HSE03 gives AlB4As5 in R3m a theoretical band gap Eg of 0.42 eV. HSE gives SrOs2O6 in P-31m (+1.5% biaxial strain in the (0001) plane) a theoretical band gap Eg of 0.00 eV. GGA-PBEsol predicts that Li2CdSnS4 in I-42m (-1.5% biaxial strain in the (001) plane) has an E_strain of 1.771 meV/atom and a direction-averaged in-plane stress σip (positive for tension) of -0.866 GPa. r²SCAN gives Os2O5 in C2/m (remark: without LO-TO splitting) a highest phonon wavenumber at q = 0 (without LO–TO splitting) of 850 cm-1. GGA-PBEsol gives InGaTe2 in R-3m a volume per atom of 26.8 Å³/atom. HSE predicts that chalcostibite CuSbS2 (+2.4% uniaxial strain along [100]) has a volume per atom of 21.4 Å³/atom. When unstrained CuSbS2 (Pnma) is measured, the volume is 20.70 Å³/atom (diffraction). WC predicts that Ga3AlP2As2 in Fmm2 has a volume per atom of 21.7 Å³/atom. SevenNet-l3i5 (machine-learned potential) gives CsKRbBiF6 in R3 a volume per atom of 22.5 Å³/atom. MS1 predicts that Al8NP7 in P-4m2 has a volume per atom of 19.0 Å³/atom. r²SCAN gives Mg4LiAg2 in R-3m a volume per atom of 20.0 Å³/atom. HSE predicts that CoNiGa2 in P4/mmm has a magnetization M of 0.39 μB/atom. HSE gives HfZrC in Pmn2_1 a N(E) within ~0.2 eV of EF of 0.454 states/eV per atom. GLLB-SC gives PbHfO3 in Ima2 a theoretical band gap Eg of 4.53 eV. In the lab, PbHfO3 (perovskite, Pbam) shows a band gap of 3.4 eV (optical measurement). r²SCAN+D3(BJ)-ATM predicts that Sn2OFBr in Cmme (remark: without LO-TO splitting) has a highest phonon wavenumber at q = 0 (without LO–TO splitting) of 429 cm-1. rVV10 gives W3Si4 in I4/mmm a N(E) within ~0.2 eV of EF of 0.176 states/eV per atom. r²SCAN gives HfTiSi in P4/nmm (+0.8% uniaxial strain along [110]) a unit-cell edge length a of 3.772 Å, a cell length c of 7.247 Å, a ρ_calc of 8.194 g/cm^3, an avg. NN distance rNN of 2.690 Å, a minimum first-shell coordination distance d_min of Hf of 2.748 Å and a maximum distance from Hf to its first-shell neighbors of 2.772 Å. r²SCAN gives KFeO3 in R3 a volume per atom of 13.0 Å³/atom. r²SCAN predicts that ordered Mg0.2Zn0.8Se0.4Te0.6 in R3m (+2% uniaxial strain along [1-100], other dimensions held) has a frequency of the lowest Γ-point optical mode (negative values denote imaginary frequencies) of 29.29 cm-1. AM05 gives HfPt3B in Pm-3m (remark: without LO-TO splitting) a highest phonon wavenumber at q = 0 (without LO–TO splitting) of 529 cm-1. EAM (force field) gives Co3Cu in P4/mmm a bulk elastic modulus of 158 GPa. DFT-LDA gives TiTe3 in P2_1/m a formation energy per atom of -0.54 eV per atom. r²SCAN predicts that V2CrS6 in P-31m has a magnetization M of 0.45 μB/atom. vdW-DF-cx predicts that BaGa2Te4 in Cccm has a volume per atom of 34.3 Å³/atom. GW (G0W0@r²SCAN) gives SrCuP in F-43m a theoretical band gap Eg of 0.62 eV. DFT-LDA gives ordered GaP0.2As0.8 in I-4 a shear sound speed (polycrystalline) of 3.037 km/s and a Debye temperature ΘD from the average sound velocity of 359.7 K. LAK predicts that B4AlSb3As2 in Imm2 has a N(E) within ~0.2 eV of EF of 0.057 states/eV per atom. rVV10 predicts that ZrSnPt3Se10 in P3m1 (at 3 GPa) has a N(E) within ~0.4 eV of EF of 0.225 states/eV per atom. PET-OMAD-S (machine-learned potential) gives ZnSe in P3m1 (+2% biaxial strain in the (0001) plane) a volume per atom of 23.0 Å³/atom. In experiments on unstrained ZnSe (F-43m), the volume is 22.76 Å³/atom (diffraction). r²SCAN gives BeSiBiSb in Cc a volume per atom of 25.9 Å³/atom. HSE gives YMoO4 in C2/c a volume per atom of 12.1 Å³/atom. PET-OMAD-S (machine-learned potential) predicts that Ta3Ga2B2 in Immm has a volume per atom of 13.0 Å³/atom. GGA-PBEsol gives ordered Sr2Mg0.5Zn0.5AlIn2 in P1 a N(E) within ~0.4 eV of EF of 0.428 states/eV per atom, an isotropic shear modulus μ (Hill approximation) of 27.12 GPa, a Young's modulus (Voigt–Reuss–Hill average) of 66.57 GPa, a frequency of the highest optical mode at Γ in the computed cell of 244.2 cm-1, an enthalpy of mixing ΔH_mix from the Cm end members Sr2MgAlIn2 and Sr2ZnAlIn2 of 2.989 meV/atom and an isotropic Poisson ratio (VRH) of 0.227.